Formula  Space group  System  Theory  K0 [GPa]  experiment
Gd3In5S12  P3m1  -  r²SCAN  33  -
Cs5Ge2TeS6  C2/m  -  r²SCAN  11  -
Ca5As8  C2/m  -  r²SCAN  48  -
Tl2TeO6  P2/c  -  r²SCAN+rVV10  126  -
LiInTe2  P-4m2  -  r²SCAN+rVV10  30  -
Na2SnOsO6  P21/c  -  r²SCAN  143  -
Sb3SeS3  P-1  -  r²SCAN+rVV10  17  -
ReN  P63/mmc  -  r²SCAN  395  -
Ti2Nb3Fe10Sn5  Immm  -  r²SCAN  142  -
SiO2  C2/m  non-spin-polarized  r²SCAN+rVV10  34  SiO2 (amorphous, fused quartz): bulk modulus = 36.5 GPa (approximate)
TlInSiF6  Fm-3m  -  r²SCAN+rVV10  27  -
CrSi2O5  C2/m  -  r²SCAN+U+rVV10  34  -
Y3HfPt4PbBi3  I222  -  r²SCAN  103  -
Sb2Si3S6  P-1  -  r²SCAN+rVV10  17  -
Rb3K(BF4)4  P21/m  -  r²SCAN  21  -
La3Os3O11  Pn-3  -  r²SCAN  177  -
PbY2ZrO6  R3  -  r²SCAN  136  -
HgGeTe2  R-3m  -  r²SCAN+rVV10  57  -
KBa5Hf4RuTcO18  P2/m  -  r²SCAN  172  -
VCo3Be2  Cmmm  -  r²SCAN  201  -
Co2Rh  P6_3/mmc  -  r²SCAN  233  -
Fe2AlVO6  P1  -  r²SCAN+U  194  -
K2CoN  I4/mcm  -  r²SCAN  26  -
MgMoO4  P-1  -  r²SCAN  130  -
boron subarsenide (B6As)  -  -  r²SCAN  191  bulk modulus = 150 GPa (powder, 300 K, synchrotron X-ray diffraction in a diamond anvil cell)
Mn3NiSi  P2_13  -  r²SCAN  123  -
ScV2Pd4Sb4  I-42m  -  r²SCAN  100  -
ZnAl2S4  P21  -  r²SCAN  26  -
Th3TlC  Pm-3m  -  r²SCAN  89  -
MgVSi2O6  C2/c  -  r²SCAN+U  143  -
SrCdHf2O6  Cmcm  -  r²SCAN  181  -
Ca9La2O9  I4/mmm  -  r²SCAN  84  -